Computed values

Within MACE-MPA-0 (machine-learned potential), Ga4BAs4Sb (space group R3m) is found to have a shear modulus (Hill average) of 30.95 GPa, a Young's modulus (Hill average) of 80.26 GPa, an elastic constant C11 of 106.5 GPa, an elastic constant C12 of 45.60 GPa, an elastic constant C13 of 39.50 GPa and an elastic constant C33 of 130.9 GPa.
Within CAM-B3LYP, IF5 (space group Cmc21) (pressure: 1 GPa) is found to have a calculated smallest direct gap of 9.561 eV.
Mg2Hg2Zn3S7 (space group Cm) was studied in MACE-MPA-0 (machine-learned potential), where its bulk modulus equals 59 GPa.
Within r²SCAN, AgCu7 (space group P2/m) (remark: doubtful: it includes the strain energy of another functional's geometry) is found to have a formation energy of 0.07 eV/atom.
AuAg4 (space group I4/mmm) was studied in r²SCAN, where its bulk modulus equals 113 GPa.
GaB4N3P2 (space group R3m) was studied in GGA-PBEsol, where its onset of strong absorption (10 per μm) equals 3.924 eV, its reflectance at 589 nm equals 23.85 %, its refractive index at 589 nm equals 2.908, its extinction coefficient at 589 nm equals 0.053, its refractive index at 193 nm equals 3.468 and its extinction coefficient at 193 nm equals 1.754.
Within r²SCAN, Cu2SnTe3 (space group Imm2) (+1% isotropic strain within the (010) plane) is found to have a lattice constant a of 4.406 Å, a lattice constant b of 12.89 Å, a lattice constant c of 6.142 Å, a density of 5.983 g/cm³, a mean distance to the nearest neighbour of 2.620 Å and a shortest distance from Cu to its first shell of neighbours of 2.584 Å. In the lab, Cu2SnTe3 (Imm2) shows a = 4.274, b = 12.833 Å (powder XRD, on the paper's own axes). In the lab, unstrained Cu2SnTe3 (phase not stated) shows a density of 6.31 g/cm³ (X-ray).
Within r²SCAN+rVV10, CO2 (space group Cmce) is found to have an onset of strong absorption (10 per μm) of 8.325 eV, a reflectance at 589 nm of 4.959 %, a refractive index at 589 nm of 1.573, an extinction coefficient at 589 nm of 0.000, a refractive index at 193 nm of 1.806 and an extinction coefficient at 193 nm of 0.000. Experimentally, CO2 (solid, Pa-3) has a refractive index of 1.41 (at 589 nm).